Calculated properties

r2SCAN run on AcAu2 (space group I4/mmm, No. 139) finished: average volume per atom = 26 A^3/atom
r2SCAN run on NpFeSi2 (space group Cmcm, No. 63) finished: average volume per atom = 17 A^3/atom
PBE run on TiOsSi (space group Ima2, No. 46) finished: average volume per atom = 14 A^3/atom
r2SCAN+U run on Ca2CrOsO6 (space group P21/m, No. 11) finished: average volume per atom = 11 A^3/atom
HSEsol run on Y2CdSe4 (space group P2/m, No. 10) finished: average volume per atom = 26 A^3/atom
r2SCAN+rVV10 run on AgBi3Te4Br2 (space group C2/m, No. 12) finished: average volume per atom = 33 A^3/atom
r2SCAN run on Li2ScNbSn2 (space group P-3m1, No. 164) finished: average volume per atom = 19 A^3/atom
r2SCAN run on KGe (space group C2/c, No. 15) finished: average volume per atom = 33 A^3/atom; vs measured: KGe (P-43n): volume = 32.65 Å³/atom (296 K, diffraction)
r2SCAN+rVV10 run on Rb3TeBr (space group R3c, No. 161) finished: average volume per atom = 50 A^3/atom
r2SCAN+U+rVV10 run on MnScAlO4 (space group R3m, No. 160) finished: average volume per atom = 11 A^3/atom
PBE run on Sb2O2(SO4) (space group P21212, No. 18) finished: average volume per atom = 17 A^3/atom
r2SCAN run on Y2Pt2Sn (space group P4/mbm, No. 127) finished: average volume per atom = 22 A^3/atom
r2SCAN run on MnNi2Zn2 (space group R-3m, No. 166) finished: average volume per atom = 12 A^3/atom
r2SCAN+U run on CrTiO3 (space group Cmmm, No. 65) finished: average volume per atom = 11 A^3/atom
rev-vdW-DF2 run on TlInTeSe (space group Fmmm, No. 69) finished: average volume per atom = 31 A^3/atom
r2SCAN run on Nb3N2 (space group P63/mmc), no spin finished: average volume per atom = 12 A^3/atom
r2SCAN run on USiB (space group Imma, No. 74), spin polarization neglected finished: average volume per atom = 14 A^3/atom
r2SCAN run on Cs3NbO2(O2)2 (space group P1, No. 1) finished: average volume per atom = 22 A^3/atom
r2SCAN run on Ba2CaPuO6 (space group P21/c) finished: average volume per atom = 16 A^3/atom
optB86b-vdW run on NaReO4 (space group I-4, No. 82) finished: average volume per atom = 33 A^3/atom
r2SCAN run on NaNiCo2O6 (space group C2/m, No. 12) finished: average volume per atom = 11 A^3/atom
r2SCAN+rVV10 run on AgI (space group P63cm, No. 185) finished: average volume per atom = 33 A^3/atom; vs measured: AgI (P6mm): volume = 34.45 Å³/atom (diffraction)
r2SCAN run on EuCo2As2 (space group I4/mmm, No. 139) finished: average volume per atom = 17 A^3/atom
r2SCAN+rVV10 run on Ba4(Se2)(SeH)2F4 (space group I4/mmm, No. 139) finished: average volume per atom = 23 A^3/atom